DFT results

With DFT (r2SCAN), we obtain for CuAsO2 (C2) a position of the strongest Raman peak of 772 cm^-1, an area fraction of the most intense Raman line in per cent of 33, a scattering efficiency of the strongest Raman line of 1000 ×10⁻⁹ per cm per sr, a Raman efficiency (total) of 3100 ×10⁻⁹ per cm per sr and a Tr(ε∞)/3 of 4.70.
With DFT (r2SCAN), we obtain for BaGe2O5 (Cmce) a high-frequency dielectric constant of 3.77, an ε0 − ε∞ of 9.69, a n of 1.94, an optical birefringence of 0.088, a below-bandgap Fresnel reflectance of 0.102 and an electronic polarisability of 11.3 Å³ per formula unit.
Calculations on LuYO2(O2) (Cm) with DFT (r2SCAN) yield a Kurtz–Perry effective second-harmonic generation coefficient dKP of 0.76 pm/V, a maximum SHG coefficient d for parallel pump and harmonic polarizations of 1.70 pm/V and a Miller's ratio of 0.031 pm/V.
Calculations on W6PCl17 (C2) with r2SCAN+U+rVV10 and PBEsol+U yield a high-frequency dielectric constant of 5.02, an ε0 − ε∞ of 1.18, a n of 2.24, an optical birefringence of 0.402, a below-bandgap Fresnel reflectance of 0.147 and an electronic polarisability of 77.3 Å³ per formula unit.
With DFT (r2SCAN), we obtain for MgAg4Al (Amm2) a superconducting critical temperature Tc at μ* = 0.10 of 0.11 K and a superconducting critical temperature Tc at μ* = 0.16 of 0.00 K.
Calculations on olivine-type calcium thiosilicate with DFT (r2SCAN) yield a Si rms displacement ⟨u²⟩^(1/2) per Cartesian component at 0 K of 4.9 pm, a Si rms displacement ⟨u²⟩^(1/2) per Cartesian component at room temperature of 9.7 pm, a S rms displacement ⟨u²⟩^(1/2) per Cartesian component at 0 K of 5.6 pm, a S rms displacement ⟨u²⟩^(1/2) per Cartesian component at room temperature of 11.1 pm, a Ca rms displacement ⟨u²⟩^(1/2) per Cartesian component at 0 K of 5.6 pm and a Ca rms displacement ⟨u²⟩^(1/2) per Cartesian component at room temperature of 11.9 pm.
Calculations on MgHg2Te3 (Cmc21) with r2SCAN+rVV10 and r2SCAN (remark: signs depend on the cell's orientation) yield a piezoelectric strain constant d15 of -9.6 pC/N, a piezoelectric strain constant d24 of -10.5 pC/N, a piezoelectric strain constant d31 of -2.0 pC/N, a piezoelectric strain constant d32 of -2.0 pC/N and a piezoelectric strain constant d33 of 2.7 pC/N.
With DFT (r2SCAN), we obtain for La4FeOS6 (Cm) (for T = 300 K) a single-grain lattice thermal conductivity κl (a axis, 100 nm grain) of 0.62 W/m-K, a b-axis lattice thermal conductivity of a single 100 nm grain of 0.62 W/m-K and a κL ∥ c (within one 100 nm grain) of 0.73 W/m-K.
With r2SCAN and r2SCAN+rVV10, we obtain for Ag2HgSnS4 (Pmn21) a static dielectric constant of 13.9.
Calculations on ZnSe (zinc monoselenide) (R3m) with DFT (r2SCAN) yield a cV(298 K) of 0.328 J/g·K.
With DFT (r2SCAN), we obtain for Cu4Mo5O17 (P-1) a formation energy of -1.72 eV per atom.
Calculations on Sn4SeS3 (Pm) with r2SCAN+rVV10 and r2SCAN yield a frequency of the most intense IR-active phonon of 174 cm^-1, an IIR of the strongest band of 1125 km/mol, a total infrared intensity of 5178 km/mol and a frequency of the highest polar LO mode of 293 cm^-1.
Experimentally, BaBrF (P4/nmm) has a refractive index of 1.738 (powder, at 589 nm, in the basal plane, grain immersion in white light). With hybrid DFT (HSE06), we obtain for matlockite-type BaBrF (P4/nmm) a high-frequency dielectric constant of 3.05, a n of 1.75, an optical birefringence of 0.022, a below-bandgap Fresnel reflectance of 0.074 and an electronic polarisability of 7.25 Å³ per formula unit.
With DFT (r2SCAN), we obtain for BaCaMg2Ge2 (P-3m1) a one-dimensional r.m.s. amplitude of vibration of barium atoms at 0 K of 0.043 Å, a one-dimensional r.m.s. amplitude of vibration of calcium atoms at 0 K of 0.058 Å, a one-dimensional r.m.s. amplitude of vibration of magnesium atoms at 0 K of 0.066 Å and a one-dimensional r.m.s. amplitude of vibration of germanium atoms at 0 K of 0.047 Å.
With r2SCAN+U and HSE06, we obtain for Sr2MnNbO6 (C2/m) (remark: has imaginary modes) a high-frequency dielectric constant of 4.70, a n of 2.17, an optical birefringence of 0.136, a below-bandgap Fresnel reflectance of 0.136, an electronic polarisability of 16.5 Å³ per formula unit and a frequency of the highest polar LO mode of 802 cm^-1.
With DFT (r2SCAN), we obtain for BiGa3(BO3)4 (R32) (at 600 K) a force from third-order IFCs as % of that from second-order IFCs at classical thermal displacements of 18, a 4ph percentage of the scattering rate of heat-carrying modes of 13 and a Wigner coherence term as a percentage of total κL of 24.